Calculated properties

| formula | symmetry | system | method | remark | ionization potential [eV] | experimental value |
|---|---|---|---|---|---|---|
| InP | - | (110) film, about 8 Å thick | HSE06@PBE | - | 5.61 | - |
| tetragonal BiOI | - | two-dimensional crystal, 2-layer | revPBE+D3(BJ) | - | 6.49 | - |
| SnPtS4 | Imma | (110) surface, 10.2 Å film | SCAN | - | 6.06 | - |
| (101̄0) AlN surface | - | d_slab = 5.4 Å | PBE | - | 5.65 | AlN (P63mc): ionisation energy = 9.5 eV (air-exposed epitaxial film, unchanged after sputter and anneal, synchrotron ARUPS) |
| (010) monoclinic Cd₂HgS₂Se surface | #8 | d_slab = 6.2 Å | r2SCAN | - | 5.90 | - |
| (001) monoclinic SnGe₂O₆ surface | #15 | d_slab = 5.3 Å | HSE06 | - | 7.86 | - |
| monoclinic Hf₂ZrSe₆ | #12 | two-dimensional crystal, 1-layer | HSE06@PBE | - | 5.90 | - |
| (010) monoclinic Mn₂V₂O₇ surface | #12 | d_slab = 4.3 Å | LDA | - | 4.70 | Mn2V2O7 (phase not stated): ionisation energy = 5.5 eV (film, UPS) |
| Si3N4 | - | (0001) film, about 7 Å thick | r2SCAN | - | 5.93 | - |
| trigonal PtPBr | #156 | two-dimensional crystal, 5-layer | optB88-vdW | doubtful | 5.23 | - |
| (010) monoclinic Cd₃SSeTe surface | #8 | d_slab = 8.7 Å | PBE+D3 | - | 5.62 | - |
| (101̄0) rhombohedral ScInN₂ surface | #166 | d_slab = 3.8 Å | LDA | - | 4.54 | - |
| 2H-WSSe | - | two-dimensional crystal, 3-layer | PBE+D3(BJ) | doubtful | 3.70 | - |
| PbGeAs2 | Cm | sheet, 2 layers | r2SCAN | - | 4.88 | - |
| (001) monoclinic NiNbO₄ surface | #13 | d_slab = 9.9 Å | PBEsol | - | 7.01 | - |
| cotunnite (PbCl₂) | - | (010) surface, d_slab = 6.7 Å | WC | - | 7.35 | - |
| rhombohedral PbBrI | #160 | two-dimensional crystal, 1-layer | rev-vdW-DF2 | doubtful | 6.97 | - |
| Li3PS2Se2 | Fmm2 | (110) surface, 8.7 Å film | PBE | - | 5.91 | - |
| (001) rock-salt SnTe surface | #225 | d_slab = 16.0 Å | SCAN | - | 4.21 | - |
| MoSeTe | P63mc | sheet, 2 layers | HSE06 | doubtful | 4.49 | - |
| zinc-blende HgSe | F-43m | (110) surface, 10.9 Å film | HSE06 | - | 5.76 | HgSe (F-43m): ionisation energy = 5.8 eV (photoelectric threshold) |
| rhombohedral In₂S₃ | #166 | two-dimensional crystal, 3-layer | HSE06 | - | 7.29 | - |
| (112̄0) rhombohedral Ba₂HF₃ surface | #160 | d_slab = 4.4 Å | PBE0@PBE | - | 5.47 | - |
| AlBN2 | P3m1 | (11-20) surface, 5.7 Å film | HSE06 | - | 5.87 | - |
| monoclinic In₄Se₃S | #8 | two-dimensional crystal, 1-layer | TPSS | doubtful | 6.06 | - |
| (001) hexagonal La₂O₃ surface | - | d_slab = 12.1 Å | PBEsol | - | 5.56 | - |
| monoclinic Bi₃SbSeTe₅ | #8 | two-dimensional crystal, 1-layer | HSEsol | doubtful | 5.84 | - |
| (001) monoclinic GaAlO₃ surface | - | d_slab = 11.1 Å | HSE06@PBE | - | 8.01 | - |
| (110) tetragonal Na₄H₃F surface | #123 | d_slab = 12.0 Å | LDA | - | 4.61 | - |
| (110) AlAs surface | - | d_slab = 6.1 Å | LDA | - | 5.56 | AlAs (F-43m): ionisation energy = 6 eV |
| (110) zinc-blende ZnS surface | #216 | d_slab = 5.7 Å | PBE0@PBE | - | 7.21 | ionisation energy = 7.5 eV ((110) face, photoemission) |
| WMoSe4 | Pmma | sheet, 4 layers | LDA | - | 5.14 | - |